First-principles data

HfO2 [Pmn21] (+1.12% shear strain between [100] and [010]) was studied in TM, where its energy relative to the unstrained cell equals 0.400 meV/atom and its shear stress equals 1.032 GPa.
Within r2SCAN-L, Nb3Ag2 [I4/mmm] is found to have a volume of 17.9 Å³ per atom.
Within PET-OMAD-S (machine-learned potential), BSi2P [I-42d] is found to have a bulk modulus of 118 GPa.
Within LDA, SnGe3Si6 [Imm2] (remark: doubtful: it includes the strain energy of another functional's geometry) is found to have a formation energy of 0.05 eV per atom.
BeZnSTe [R3m] (uniaxial [0001] strain of +1.6%) was studied in PBEsol, where its energy relative to the unstrained cell equals 1.844 meV/atom and its uniaxial stress, positive in tension equals 1.933 GPa.
Within LDA, InGaAlP2As [Cm] (remark: doubtful: it includes the strain energy of another functional's geometry) is found to have an energy of mixing from Ga2AlP2As and In2AlP2As in the Cm structure of 7.854 meV/atom.
BaRh2P2 [I4/mmm] was studied in PET-OMAD-S (machine-learned potential), where its elastic constant C44 equals 41.57 GPa, its Poisson's ratio (Hill average) equals 0.260, its longitudinal speed of sound in a polycrystal equals 4.668 km/s, its transverse speed of sound in a polycrystal equals 2.660 km/s and its elastic Debye temperature equals 328.6 K. When it is measured, the Debye temperature is 268 K (polycrystal, calorimetric, T^3 term of the specific heat).
Mg2ZrS2O2 [Cm] was studied in r2SCAN, where its static dielectric constant equals 12.9.
Cs2PbSe2O8 [R-3m] was studied in EV93, where its calculated smallest direct gap equals 4.455 eV.
Within r2SCAN, Sr4SbPBr2 [I-4m2] (P = 4 GPa) (remark: doubtful) is found to have a static dielectric constant of 11.5.
Within PBEsol, HfPd2Al [P63/mmc] is found to have a bulk modulus of 170 GPa.
Within GFN1-xTB (tight binding), β-Si3N4 (uniaxial [11-20] strain of -2.25%) is found to have a volume of 11.2 Å³ per atom. Measurements on unstrained Si3N4 (P63/m) find a volume of 10.39 Å³/atom (200 K, diffraction).